First-principles data

Calculations on tetragonal TiHfCN (#123) (+1.5% biaxial strain in the (001) plane, other dimensions held) with DFT-r2SCAN yield a N(E) within ~0.2 eV of E_F of 0.286 states/eV per atom and an average band velocity magnitude at E_F of 6.890 10⁵ m/s.
Calculations on Li3LaBi2 (P-3m1) (+2% biaxial strain in the (0001) plane) with r2SCAN+D3(BJ)-ATM (remark: without LO-TO splitting) yield a top zone-centre optical mode of 334 cm^-1.
With DFT-PBEsol, we obtain for hexagonal TaSiC₂ (#186) a N(E) within ~0.2 eV of E_F of 0.350 states/eV per atom.
Calculations on ScTaO4 (P-4m2) with DFT (LDA) yield a calculated smallest valence-to-conduction band gap at the same k-point of 2.856 eV.
Calculations on WMoSe4 (Pmmn) (+1% biaxial strain in the (010) plane) with HSEsol yield a calculated band gap E_g of 1.24 eV. Measurements on Mo0.5W0.5Se2 (monolayer, P63/mmc) find an optical gap of 1.57 eV (monolayer, 300 K, photoluminescence).
Calculations on Sn3SiO8 (P2) (+3% uniaxial strain along [100]) with HSE06@PBE yield a calculated smallest valence-to-conduction band gap at the same k-point of 3.333 eV.
Calculations on rhombohedral InTe (#160) with HSE06@PBE yield a calculated band gap E_g of 0.71 eV. In the lab, InTe (I4/mcm) shows a band gap of 0.22 eV (polycrystal, optical absorption).
With SevenNet-l3i5 (machine-learned potential), we obtain for rhombohedral TiTa₃NbC₅ (#160) a Hill shear modulus of 162.4 GPa, a Young's modulus E in the Hill approximation of 411.3 GPa, a C11 of 501.9 GPa, a C12 of 174.9 GPa, a C13 of 208.5 GPa and a C33 of 452.4 GPa.
Calculations on tetragonal V₄MoAs₃ (#140) with DFT-PBE yield a largest single-site spin moment (m_max) of 0.000 μ_B.
Calculations on Heusler MnNi₂Sn (#225) (+2% uniaxial strain along [110]) with DFT-PBEsol yield a net magnetic moment μ of 0.99 Bohr magnetons per atom. In experiments on unstrained MnNi2Sn (Fm-3m), the net moment is 1.01 μB/atom.
With SevenNet-0 (machine-learned potential), we obtain for wurtzite AlAs (P63mc) a volume of 23.6 Å3/atom. As measured, AlAs (F-43m) has a volume of 22.67 Å³/atom (diffraction).
Calculations on monoclinic InGa₂Al₃As₆ (#8) with SevenNet-l3i5 (machine-learned potential) yield a ΔH_f of -0.41 eV atom⁻¹.
With SevenNet-l3i5 (machine-learned potential), we obtain for monoclinic Sc₂SnSiO₇ (#8) a volume of 13.3 Å3/atom.
Calculations on cubic Li₂CuSb (#216) (-1% biaxial strain in the (001) plane) with DFT-PBEsol (remark: without LO-TO splitting) yield a top zone-centre optical mode of 371 cm^-1.
With DFT-r2SCAN, we obtain for monoclinic Si₅C₃ (#6) (+2% uniaxial strain along [100]) a largest Si–ligand distance in the first coordination shell of 2.088 Å and a mean transverse normal strain of -0.347 %.
Calculations on rhombohedral ordered Cs₀.₅K₀.₅Cl (#166) (+0.5% biaxial strain in the (0001) plane) with GW (G0W0@PBE) yield a calculated smallest valence-to-conduction band gap at the same k-point of 7.654 eV.
Calculations on AgCuAl2 (Pmmm) with DFT-PBE yield a N(E) within ~0.2 eV of E_F of 0.244 states/eV per atom and an average band velocity magnitude at E_F of 11.26 10⁵ m/s.
Calculations on cubic perovskite KMnF₃ (#221) (on the lattice of RbMnF3) with DFT-PBE yield a largest single-site spin moment (m_max) of 4.542 μ_B. As measured, unstrained KMnF3 (perovskite, Pm-3m) has an ordered moment of 5.1 μB (for Mn, neutron diffraction).
With CHGNet 0.3.0 (machine-learned potential), we obtain for monoclinic Ta₅SbAs₃ (#8) (-1% biaxial strain in the (001) plane) a volume of 19.5 Å3/atom.
With r2SCAN+D3(BJ)-ATM, we obtain for HfZrTi2O8 (Pmm2) a calculated smallest valence-to-conduction band gap at the same k-point of 2.627 eV.
Calculations on HgMgSeTe (P4/mmm) with DFT-r2SCAN (remark: doubtful: it includes the strain energy of another functional's geometry) yield a ΔH_f of -0.59 eV atom⁻¹.
Calculations on monoclinic Mo₃Si₃C₅ (#8) (on the lattice of Nb3Si3C5) with r2SCAN+rVV10 yield a calculated band gap E_g of 0.00 eV.
Calculations on trigonal PbSi₇C₈ (#156) (on the lattice of GeSi7C8) with DFT-r2SCAN yield an average distance from each atom to its closest neighbor of 1.856 Å and an average distance from the Pb site to its 4 nearest neighbors of 2.116 Å.
With DFT-PBE, we obtain for Ti3SiO8 (P2/m) a calculated smallest valence-to-conduction band gap at the same k-point of 1.507 eV.